PBEsol run on Mn5Rh (P-62m) finished: bulk modulus = 310 GPa
r2SCAN run on Pb6CdTe7 (I4/mmm) finished: volume = 34.0 Å³ per atom
r2SCAN+rVV10 run on TaAlCu4 (F-43m) finished: formation energy = 0.05 eV per atom
PBEsol run on AgTaNb2W4 (C2/m) finished: formation energy = 0.20 eV per atom
r2SCAN run on TiRuTe (F-43m) (remark: without LO-TO splitting) finished: highest zone-center phonon frequency = 232 cm⁻¹
LDA run on PtSe (R3m) finished: density of states within about 0.2 eV of the Fermi level = 0.480 states/eV per atom
AM05 run on Sr2YAlAg2Se6 (Cm) finished: theoretical smallest direct gap = 0.732 eV
HSE06 run on Cu2O3 (Fdd2) finished: theoretical smallest direct gap = 1.676 eV
PET-MAD-S 1.6 (machine-learned potential) run on GaAl2As3 (Cmc2_1) finished: lowest optical phonon at the zone centre (negative if imaginary) = 63.21 cm⁻¹, mean lattice thermal conductivity at 300 K = 34.63 W/(m K), mean lattice thermal conductivity at 300 K with a single isotope of each element = 35.06 W/(m K)
SOGGA11 run on RbMgH2F (P4/mmm), uniaxial strain ε = +0.75% along [110] finished: lowest optical phonon at the zone centre (negative if imaginary) = 108.6 cm⁻¹, mean electronic relative permittivity = 2.917, long-wavelength refractive index (mean over directions) = 1.708
r2SCAN run on RbSnH (P2_1/m) finished: volume = 30.7 Å³ per atom
PET-OMat-S+D3(BJ) (machine-learned potential) run on Sr2TeBrCl (P3m1) finished: volume = 33.3 Å³ per atom
r2SCAN run on V (Im-3m) finished: volume = 13.3 Å³ per atom [expt.: volume 13.94 Å³/atom (diffraction)]
HISS run on YPdP (P63/mmc), +3% biaxial strain in the (0001) plane finished: lowest optical phonon at the zone centre (negative if imaginary) = -34.53 cm⁻¹
HSE06+D3(BJ) run on CaH2S2 (P-3m1) finished: theoretical band gap = 4.56 eV
PBEsol run on RbKZn2Bi2 (P-3m1) finished: elastic constant C44 = 9.99 GPa, Poisson's ratio (Hill average) = 0.237, longitudinal speed of sound in a polycrystal = 2.818 km/s, transverse speed of sound in a polycrystal = 1.653 km/s, elastic Debye temperature = 168.4 K